DFT results

cubic AsCu$_{3}$ (Pm$\bar{3}$m)
functional: OFR2
volume: 12.6 Å³ per atom
observed: AsCu3 (P-3c1): volume 13.48 Å³/atom (diffraction)

Si5C (Fmmm)
functional: PET-OMAD-S (machine-learned potential)
volume: 17.8 Å³ per atom

cubic V$_{3}$PdN (Pm$\bar{3}$m)
functional: HSE06
volume: 11.8 Å³ per atom

orthorhombic CaZn$_{2}$O$_{3}$ (Pmmn)
functional: PET-OMat-S (machine-learned potential)
volume: 11.9 Å³ per atom

Ru3CoNiCu5 (P4mm), at 8 GPa
functional: PBEsol
volume: 11.5 Å³ per atom

trigonal SrCu$_{2}$GeSb$_{2}$ (P$\bar{3}$m1), ε$_{biax}$ = +2% in the (0001) plane
functional: PBEsol
volume: 22.2 Å³ per atom

triclinic Ag$_{2}$Mo$_{2}$O$_{7}$, ε$_{biax}$ = +2% in the (100) plane
functional: HSE06
volume: 14.7 Å³ per atom
observed: unstrained Ag2Mo2O7 (P-1): volume 13.37 Å³/atom (diffraction)

rhombohedral PuB$_{2}$C (R$\bar{3}$m), ε$_{biax}$ = +3% in the (10$\bar{1}$0) plane
functional: PET-OMat-S (machine-learned potential)
volume: 11.7 Å³ per atom

monoclinic Y$_{4}$In$_{2}$O (P2$_{1}$/m), ε$_{biax}$ = +2% in the (001) plane
functional: PBEsol
volume: 26.0 Å³ per atom

PbGe3Si14C2 (Pm), +2% biaxial strain in the (100) plane
functional: PBEsol
volume: 19.9 Å³ per atom

orthorhombic Pb$_{3}$MgHg$_{2}$Te$_{6}$ (Cmmm), P = 4 GPa
functional: MACE-MPA-0 (machine-learned potential)
volume: 29.6 Å³ per atom

monoclinic AmS$_{2}$ (P2$_{1}$/m)
functional: MS1
remark: not the ground state
volume: 20.1 Å³ per atom

VCu3 (P63/mmc)
functional: PBEsol
volume: 12.1 Å³ per atom

cubic UPt$_{4}$Cd (F$\bar{4}$3m)
functional: PBEsol
remark: not the ground state
volume: 17.6 Å³ per atom

Sr3CaAu6Ag2 (F222), at 0.5 GPa
functional: CHGNet 0.3.0 (machine-learned potential)
volume: 25.2 Å³ per atom

rhombohedral MgZn$_{6}$S$_{6}$Se (R3m), P = 1.5 GPa
functional: HSE06
volume: 20.4 Å³ per atom

rhombohedral Ge$_{7}$Si$_{2}$C (R3m)
functional: PET-MAD-S 1.6 (machine-learned potential)
volume: 19.9 Å³ per atom

rhombohedral NaTbO$_{2}$ (R$\bar{3}$m)
functional: PBEsol
volume: 13.9 Å³ per atom

monoclinic C$_{3}$H$_{6}$Se (P2$_{1}$/c)
functional: rVV10
volume: 9.6 Å³ per atom

tetragonal BaPtZnGa$_{2}$ (I$\bar{4}$m2)
functional: BLYP
volume: 24.1 Å³ per atom

CsLaPbF6 (P3), P3 order with 60% unlike pairs
functional: HSE06
volume: 17.4 Å³ per atom

rhombohedral Sn$_{3}$Si$_{4}$C$_{2}$Ge$_{5}$ (R3m)
functional: PBEsol
volume: 20.6 Å³ per atom

orthorhombic La$_{6}$GeBi$_{2}$ (Amm2)
functional: SevenNet-0 (machine-learned potential)
remark: doubtful
volume: 33.5 Å³ per atom

orthorhombic MgHg$_{3}$Se$_{4}$ (Pmm2)
functional: PBEsol
volume: 28.3 Å³ per atom